{"compound": "CuO(101) surface", "space_group": "P4_2/mmc", "system": "7.7 Å film", "method": "SevenNet-0 (machine-learned potential)", "surface formation energy [J m⁻²]": 0.60}
{"compound": "W2S3Se", "space_group": "Cm", "system": "free-standing 2D crystal, 2 layers", "method": "PBE+D3(BJ)", "energy of cleavage [J m⁻²]": 0.58}
{"compound": "LaSn2(100) surface", "space_group": "Cmmm", "system": "4.5 Å film", "method": "revPBE", "E_vac − E_F [eV]": 2.89}
{"compound": "InI", "space_group": "Cmcm", "system": "(010) surface, 6.2 Å film", "method": "r2SCAN+rVV10+SOC", "computed band gap E_g [eV]": 2.40}
{"compound": "CoNi2Si6(001) surface", "space_group": "Immm", "system": "17.1 Å film", "method": "r²SCAN", "density of states within about 0.2 eV of the Fermi energy [states/eV per atom]": 0.155}
{"compound": "BiSbSeTe2", "space_group": "P2_1/m", "system": "free-standing 2D crystal, 2 layers", "method": "PBE", "CBM depth below vacuum [eV]": 4.45}
{"compound": "beta-Ga2O3", "expt.": "band gap 4.85 eV (beta, monoclinic)", "method": "HSE06@PBE", "computed band gap E_g [eV]": 4.02}
{"compound": "Sn2Ge2S3Te", "space_group": "Pm", "system": "free-standing 2D crystal, 2 layers", "method": "rev-vdW-DF2", "computed band gap E_g [eV]": 0.26}
{"compound": "TaNbC2", "space_group": "R-3m", "method": "rSCAN", "density of states within about 0.4 eV of the Fermi energy [states/eV per atom]": 0.324}
{"compound": "BaLaBi", "space_group": "Imm2", "method": "PET-OMAD-S (machine-learned potential)", "E_f [eV atom⁻¹]": -0.64}
{"compound": "Y2Si3N4O3(100) surface", "space_group": "P-42_1m", "system": "3.8 Å film", "method": "PBEsol", "valence band maximum below the vacuum level [eV]": 5.08}
{"compound": "rutile HfO2(100) surface", "system": "12.1 Å film", "method": "HSE06@PBE", "valence band maximum below the vacuum level [eV]": 8.94}
{"compound": "ZB GaAs(110) surface", "system": "6.1 Å film", "expt.": "electron affinity 4.07 eV (single crystal, (110) face, photoelectric threshold minus gap)", "method": "HSE06@PBE", "CBM depth below vacuum [eV]": 4.53}
{"compound": "CuAl3", "space_group": "P4/mmm", "method": "PBEsol+D3(BJ)", "density of states within about 0.4 eV of the Fermi energy [states/eV per atom]": 0.340}
{"compound": "NbWGe2Si2", "space_group": "Amm2", "system": "(010) surface, 7.0 Å film", "method": "MACE-MPA-0 (machine-learned potential)", "surface formation energy [J m⁻²]": 1.55}
{"compound": "Co", "space_group": "Fm-3m", "system": "(001) surface, 8.8 Å film", "expt.": "Co (Fm-3m): mean surface energy 1.95 J/m² (solid at melting point)", "method": "PW91", "remark": "doubtful: it includes the strain energy of another functional's geometry", "surface formation energy [J m⁻²]": 2.48}
{"compound": "SnGe", "space_group": "F-43m", "system": "(110) surface, 4.3 Å film, hydrogen-capped", "method": "PBEsol", "excess energy per unit surface area vs. the bulk and free H2 molecules [J m⁻²]": 0.397}
{"compound": "4H-PbI2", "space_group": "P63mc", "system": "sheet, 2 layers", "expt.": "PbI2 (P63mc): optical gap 2.58 eV (nanostructure, 3 layers, 3 nm, 4 K, exciton photoluminescence peak wavelength)", "method": "HSE06@PBE", "computed min. direct gap [eV]": 3.124}
{"compound": "MoSSe", "space_group": "P3m1", "system": "sheet, 5 layers", "method": "r2SCAN+D3(BJ)", "remark": "doubtful", "CBM depth below vacuum [eV]": 3.81}
{"compound": "Al2AsP", "space_group": "P-4m2", "method": "MS2", "mixing enthalpy with respect to F-43m AlAs and F-43m AlP [meV per atom]": 8.021}
{"compound": "Mg5Au", "space_group": "R32", "method": "EAM (force field)", "volume per atom [Å^3/atom]": 21.3}
{"compound": "cubic perovskite KTaO3", "expt.": "band gap 3.5 eV (n-type)", "method": "PBE", "computed largest spacing between adjacent energy levels near the Fermi level [eV]": 2.071, "computed energy separation between the highest filled and lowest empty states [eV]": 2.071}
{"compound": "TiSiC2", "space_group": "P3m1", "method": "PBE", "remark": "doubtful", "average electronic part of the relative permittivity": 14.61, "directionally averaged long-wavelength refractive index": 3.822}
{"compound": "MgZn3Sn2Si2O12", "space_group": "R3", "method": "rigid-ion Morse (force field)", "elastic stiffness c44 [GPa]": 41.69, "largest normal-mode wavenumber at the simulation cell's Brillouin-zone center [cm-1]": 835.2, "mixing enthalpy with respect to R3 Zn2SnSiO6 and R3 Mg2SnSiO6 [meV per atom]": -1.374, "polycrystalline Poisson's ratio ν (Hill average)": 0.311, "polycrystalline longitudinal sound velocity [km/s]": 6.550, "transverse acoustic velocity v_T in polycrystalline form [km/s]": 3.433}